Computed values

Ca₂Ni₃O₅ (space group Immm, #71) by DFT-PBE → spin polarisation near the Fermi level -9.90 %, maximum site-projected spin moment 1.222 Bohr magnetons
TiNbRu₄Al₂ (space group P4/mmm, #123) by AM05 → atomic volume 14.0 Å³/atom
In2GaAl2N5 (space group R3m) by DFT-PBEsol → hole effective mass (harmonic mean over directions) 0.435 m₀
Zn4SeTe3 (space group P4mm) by rev-vdW-DF2 → theoretical Eg (direct) 0.470 eV
alpha-Ti (space group P63/mmc), +0.8% biaxial strain in the (0001) plane by DFT-PBEsol → lowest q = 0 optical phonon frequency ν_opt (minus sign if imaginary) 129.3 cm^-1
MnFeNi₂ (space group Imm2, #44) by MEAM (force field) → B0 167 GPa
Cu₃Sn (space group P6₃/mmc, #194), +3% uniaxial strain parallel to [11̄00] by DFT (LDA) → lowest q = 0 optical phonon frequency ν_opt (minus sign if imaginary) 83.83 cm^-1
Ru₂B₃ (space group P6₃/mmc, #194), +1% equibiaxial strain in (0001), other strain components zero by DFT (r2SCAN) → theoretical band-gap energy 0.00 eV
LaPb2NbO6 (space group Pmm2) by SevenNet-0+D3(BJ) (machine-learned potential) → atomic volume 17.5 Å³/atom
CuInO₂ (space group P3m1, #156), -0.75% biaxial strain parallel to (0001) by DFT-PBE → atomic volume 14.3 Å³/atom [lab value: unstrained CuInO2 (R-3m): volume = 13.60 Å³/atom (diffraction)]
ordered Ga₀.₈₇₅Al₀.₁₂₅Sb (space group Pmm2, #25), -2.4% biaxial strain parallel to (001) by HSE06@PBE → theoretical band-gap energy 0.92 eV
ordered PbS₀.₅Se₀.₅ (space group R3̄m, #166) by mBJ → theoretical band-gap energy 0.94 eV [lab value: PbS0.5Se0.5 (alloy, Fm-3m): band gap = 0.33 eV (300 K)]
YSc₃Al₂N₆ (space group C2, #5), +2% equibiaxial strain in (001), other strain components zero by HSEsol (remark: doubtful: the step to a band edge, which was taken from another method's bands, may not hold here) → theoretical band-gap energy 1.58 eV
Ca3ZnO4 (space group Pm-3m) by DFT (r2SCAN) → atomic volume 12.9 Å³/atom
KLiSbNbO₆ (space group R3, #146) by DFT (r2SCAN) → atomic volume 12.0 Å³/atom
Nb₂Ti₃N₅ (space group Immm, #71) by DFT-PBE → theoretical band-gap energy 0.00 eV
Al₅P₂As₂Sb (space group R3m, #160) by PET-OMAD-S (machine-learned potential) → lowest q = 0 optical phonon frequency ν_opt (minus sign if imaginary) 44.96 cm^-1
Mo₃Ru₆Co (space group P3m1, #156), -1.5% biaxial strain parallel to (0001) by DFT-PBEsol → strain along the (0001) plane normal 1.028 %
ordered Zr₀.₅Ti₀.₅O₂ (space group P2/c, #13), +1.2% biaxial strain parallel to (001) by PET-OMat-S (machine-learned potential) → atomic volume 13.2 Å³/atom
GdCuAs₂ (space group P4/nmm, #129) by PW91+U → mean density of states in a window of roughly ±0.2 eV centred on EF 0.234 states/eV per atom, maximum site-projected spin moment 6.882 Bohr magnetons
Cs₂AgSbI₆ (space group P4/mmm, #123), -1.5% uniaxial strain parallel to [110] by PBE+D3 → atomic volume 44.5 Å³/atom
Pb₃Ge₇ (space group Cm, #8) by rev-vdW-DF2 → mean density of states in a window of roughly ±0.2 eV centred on EF 0.130 states/eV per atom
ordered Sn₀.₃Si₀.₇ (space group R3m, #160) by DFT (LDA) → shear modulus (VRH average) 50.31 GPa, Hill-averaged Young's modulus 123.5 GPa, elastic stiffness constant C11 147.9 GPa, elastic stiffness constant C12 42.26 GPa, elastic stiffness constant C13 34.70 GPa, elastic stiffness constant C33 161.9 GPa
LaTiSi (space group I4₁md, #109) by DFT (LDA) → atomic volume 22.5 Å³/atom